Computed values

| crystal | space group | case | lab value | method | remark | result |
|---|---|---|---|---|---|---|
| Mg2AuAg | - | (110) film, ≈9-Å-thick layer | - | HSE | - | density of states within about 0.2 eV of the Fermi level 0.293 states/eV per atom |
| MgHgS2(010) | Cm | d_slab = 5.7 Å | - | WC | doubtful: it includes the strain energy of another functional's geometry | surface energy 0.50 J/m2 |
| Mg2Si | Fm-3m | neutral Mg-on-Si antisite, 48-atom cell | - | HSE | doubtful | net spin moment of the cell 0.233 μB; largest spin moment on one atom 0.001 μB |
| Y3CuGa2Al3 | P-62m | - | - | r²SCAN | - | density of states within about 0.2 eV of the Fermi level 0.419 states/eV per atom |
| CoNiPt2 | P4/mmm | - | - | GGA-PBEsol | - | net moment 0.86 μB/atom |
| YRhPO(100) | P4/nmm | d_slab = 7.8 Å | - | r²SCAN | - | work function 4.05 eV |
| MoSi2-type Ti2Pd | - | - | - | r²SCAN | - | density of states within about 0.4 eV of the Fermi level 0.692 states/eV per atom |
| Pb7S3Se3Te | P1 | neutral Se vacancy (site 2 of 3), 28-atom cell | - | r2SCAN+rVV10 | - | calculated widest gap near the Fermi level 0.670 eV; calculated gap between filled and empty levels 0.670 eV |
| GaSnBi(110) | I4mm | d_slab = 12.2 Å | - | HISS+SOC | doubtful: it includes the strain energy of another functional's geometry | surface energy 0.28 J/m2 |
| Ba2PdGa2 | - | (001) film, about 11 Å thick (on the ordered crystal's own axes), with Al for the outermost Ga | - | r²SCAN | - | density of states within about 0.2 eV of the Fermi level 0.746 states/eV per atom |
| HfZr3SeTe7 | Pm | - | - | HISS | - | density of states within about 0.4 eV of the Fermi level 0.102 states/eV per atom |
| K2RuF2Cl4 | C2/m | neutral Ru vacancy, 36-atom host supercell | - | r2SCAN+rVV10 | - | net spin moment of the cell 6 μB; largest spin moment on one atom 1.615 μB |
| RbKCaH4 | I4mm | - | - | GGA-PBEsol | - | energy of formation -0.35 eV/atom |
| beta′-MoO3 | P21/c | - | MoO3 (α, orthorhombic): band gap 3.0 eV (bulk, approximate value) | HSE | doubtful | calculated widest gap near the Fermi level 2.709 eV; calculated gap between filled and empty levels 2.709 eV |
| Co2NiAl | I-4m2 | - | - | GGA-PBEsol | - | density of states within about 0.4 eV of the Fermi level 1.055 states/eV per atom; spin polarisation near the Fermi level -49.36 %; largest spin moment on one atom 1.421 μB |
| niobium oxide dibromide | C2 | - | - | HISS | - | calculated smallest direct gap 2.507 eV |
| In2AlTe4(101) | I-42m | d_slab = 17.0 Å | - | HSE | - | density of states within about 0.2 eV of the Fermi level 0.251 states/eV per atom |
| HfZrVTe6 | Cm | - | - | rVV10 | - | volume 29.9 Å³/atom |
| Ag3GaBi3S8 | R-3m | neutral Ga-on-Ag antisite defect, 30-atom host supercell | - | r²SCAN | - | mean outward shift of the defect site's first shell of neighbours -0.198 Å; largest shift of a host atom 0.258 Å |
| RuCuAl3 | I4mm | Ni substituting for Ru, 1 in 5 | - | GGA-PBEsol | - | density of states within about 0.4 eV of the Fermi level 0.328 states/eV per atom |
| Sc5SiSe5 | C2/m | - | - | r²SCAN | - | density of states within about 0.4 eV of the Fermi level 0.240 states/eV per atom |
| Ba2Lu2O5 | Ima2 | neutral Li interstitial, 36-atom host supercell | - | WC | doubtful | net spin moment of the cell 0.001 μB; largest spin moment on one atom 0.000 μB |
| Na2LiRhH6 | Fm-3m | - | - | GW (G0W0 from r2SCAN) | - | calculated smallest direct gap 4.863 eV |
| Hf2Ni | I4/mcm | - | volume 17.95 Å³/atom (diffraction) | GGA-PBEsol | - | volume 17.3 Å³/atom |